{"formula": "HgS (mercury(II) sulfide)", "sg": "Cmcm, #63", "xc": "LDA", "density of electronic states g(E) within roughly 0.4 eV on either side of the Fermi level [states/eV per atom]": 0.393}
{"formula": "Ta₈C₅", "sg": "R3̄m, #166", "xc": "MACE-MPA-0 (machine-learned potential)", "formation energy from the elements [eV atom⁻¹]": -0.61}
{"formula": "AgCuO", "sg": "Cmcm, #63", "case": "biaxially strained by +3% in the (100) plane", "xc": "PBEsol", "hole effective mass (harmonic mean over directions) [m0]": 0.864, "strain-induced change in total energy [meV atom⁻¹]": 5.341, "average in-plane stress (σ_xx + σ_yy)/2 (tensile > 0) [GPa]": 2.136}
{"formula": "HfTiO₄ (hafnium titanate)", "sg": "Pc, #7", "xc": "PBE", "remark": "doubtful: the result may have an error that comes from the set-up or the analysis", "distance from O to its farthest first-shell neighbor [Å]": 2.181}
{"formula": "Mn₄InAlC₂", "sg": "P6̄m2, #187", "case": "with the lattice vectors of Ti₄InAlC₂", "xc": "PBE", "density of electronic states g(E) within roughly 0.2 eV on either side of the Fermi level [states/eV per atom]": 0.477, "electron spin polarization in an energy window around E_F [%]": -30.33, "largest local magnetic moment (spin contribution) [Bohr magnetons]": 2.594}
{"formula": "Ga₅AlN₆", "sg": "Cm, #8", "xc": "HSE06@PBE", "calculated smallest valence-to-conduction band gap at the same k-point [eV]": 3.561}
{"formula": "Ni₂Al", "sg": "P3̄m1, #164", "xc": "EAM (force field)", "volume [A^3/atom]": 12.6}
{"formula": "CuBiTeCl₂", "sg": "Cmcm, #63", "xc": "r2SCAN+D3(BJ)", "volume [A^3/atom]": 25.2}
{"formula": "Pb₂RuSnO₆", "sg": "P4/mmm, #123", "xc": "MACE-MPA-0 (machine-learned potential)", "formation energy from the elements [eV atom⁻¹]": -1.26}
{"formula": "CoNi₃", "sg": "R3̄m, #166", "case": "uniaxially strained by -0.5% along [0001]", "xc": "PBEsol", "average strain perpendicular to the loading direction [%]": 0.105}
{"formula": "Sc₃BAlN₅", "sg": "Cm, #8", "xc": "PBEsol", "volume [A^3/atom]": 10.3}
{"formula": "Zn₅S₄Se", "sg": "R3m, #160", "case": "uniaxially strained by -2% along [0001]", "xc": "PBEsol", "lattice parameter along the a axis [Å]": 3.845, "cell length c [Å]": 46.05, "theoretical density [g/cc]": 4.512, "mean NN distance [Å]": 2.317, "shortest Se nearest-neighbour distance [Å]": 2.389, "distance from Se to its farthest first-shell neighbor [Å]": 2.417}
{"formula": "LaRu4P12", "sg": "Im-3", "xc": "PBE", "remark": "doubtful", "density of electronic states g(E) within roughly 0.4 eV on either side of the Fermi level [states/eV per atom]": 0.185}
{"formula": "In₂Ga₂SSe₃", "sg": "P3m1, #156", "case": "-3% biaxial (0001) strain at constant perpendicular cell length", "xc": "PBE+D3(BJ)", "mean NN distance [Å]": 2.509, "shortest S nearest-neighbour distance [Å]": 2.391, "distance from S to its farthest first-shell neighbor [Å]": 2.391}
{"formula": "rock salt lead monotelluride", "case": "uniaxially strained by +2.4% along [001]", "xc": "LDA", "remark": "without LO-TO splitting", "ω_max(Γ) [cm-1]": 47, "observed": "unstrained PbTe (Fm-3m): highest zone-centre phonon = 31.7 cm⁻¹ (a transverse optical mode, at 300 K)"}
{"formula": "CaFe2O4-type CaCo₂O₄", "case": "uniaxially strained by -1% along [100]", "xc": "PET-OMat-S (machine-learned potential)", "volume [A^3/atom]": 9.6}
{"formula": "cubic thallous bromide", "sg": "Pm3̄m, #221", "xc": "GW (G₀W₀@PBE)", "calculated smallest valence-to-conduction band gap at the same k-point [eV]": 3.119, "observed": "smallest direct gap = 3.05 eV (optical)"}
{"formula": "In₃GaO₆", "sg": "R32, #155", "xc": "r2SCAN+D3(BJ)-ATM", "total energy with respect to the R3-ordered phase [meV atom⁻¹]": 23.02}
{"formula": "SnPtS4", "sg": "P-3m1", "case": "+2.25% biaxial strain in the (0001) plane", "xc": "GW (G₀W₀@PBE)", "calculated energy gap [eV]": 0.86}
{"formula": "B32 lithium aluminide", "case": "biaxially strained by +1% in the (111) plane", "xc": "MACE-MPA-0 (machine-learned potential)", "min. optical phonon freq. at Γ (imag. as negative) [cm-1]": 243.9}
{"formula": "AlBNAs", "sg": "P3m1, #156", "xc": "rev-vdW-DF2", "theoretical density [g/cc]": 3.765, "mean NN distance [Å]": 1.938, "lattice parameter along the a axis [Å]": 3.137, "cell length c [Å]": 19.67, "mean distance between the Al site and its first-shell neighbors [Å]": 1.852}
{"formula": "cubic caesium lead iodide", "xc": "AM05", "formation energy from the elements [eV atom⁻¹]": -1.07, "observed": "CsPbI3 (Pnma): formation enthalpy = -538.9 kJ/mol (solution calorimetry in DMSO)"}
{"formula": "NaLiNb₂O₆", "sg": "R3, #146", "case": "+3% biaxial (112̄0) strain at constant perpendicular cell length", "xc": "PET-OMat-S (machine-learned potential)", "strain-induced change in total energy [meV atom⁻¹]": 9.200, "average in-plane stress (σ_xx + σ_yy)/2 (tensile > 0) [GPa]": 3.150}
{"formula": "InGa₂PAs₂", "sg": "P3m1, #156", "xc": "LDA", "formation energy from the elements [eV atom⁻¹]": -0.26}
{"formula": "CoPtPdNi", "sg": "P4mm, #99", "xc": "PBEsol", "remark": "doubtful: it includes the strain energy of another functional's geometry", "formation energy from the elements [eV atom⁻¹]": -0.01}
{"formula": "CdSiN₂", "sg": "P3m1, #156", "case": "with the lattice vectors of ZnSiN₂", "xc": "optB88-vdW", "calculated smallest valence-to-conduction band gap at the same k-point [eV]": 0.246}
{"formula": "WMoSSe₃", "sg": "Cm, #8", "case": "strained +3.6% in shear between [010] and [100]", "xc": "PBE+D3(BJ)", "strain-induced change in total energy [meV atom⁻¹]": 2.033, "τ [GPa]": 0.937}
{"formula": "titanium(IV) oxide(B)", "case": "biaxially strained by +2.4% in the (001) plane", "xc": "GFN1-xTB (tight binding)", "strain-induced change in total energy [meV atom⁻¹]": 10.29, "average in-plane stress (σ_xx + σ_yy)/2 (tensile > 0) [GPa]": 6.107}
{"formula": "Pd₃CuSn₄", "sg": "P3̄m1, #164", "xc": "PBE", "min. optical phonon freq. at Γ (imag. as negative) [cm-1]": 62.29}
{"formula": "SiO2", "sg": "P6222", "case": "-1.5% uniaxial strain along [1-100]", "xc": "PET-OMAD-S (machine-learned potential)", "strain-induced change in total energy [meV atom⁻¹]": 1.107, "uniaxial normal stress (compression negative) [GPa]": -1.700}
{"formula": "CoRu", "sg": "P4/nmm, #129", "xc": "PBE", "density of electronic states g(E) within roughly 0.2 eV on either side of the Fermi level [states/eV per atom]": 1.322, "mean Fermi speed [10⁵ m/s]": 3.733, "electron spin polarization in an energy window around E_F [%]": -12.33, "largest local magnetic moment (spin contribution) [Bohr magnetons]": 1.299}
{"formula": "L12 Pt3Ag", "sg": "Pm-3m", "xc": "r2SCAN", "volume [A^3/atom]": 15.7, "observed": "volume = 14.83 Å³/atom (diffraction)"}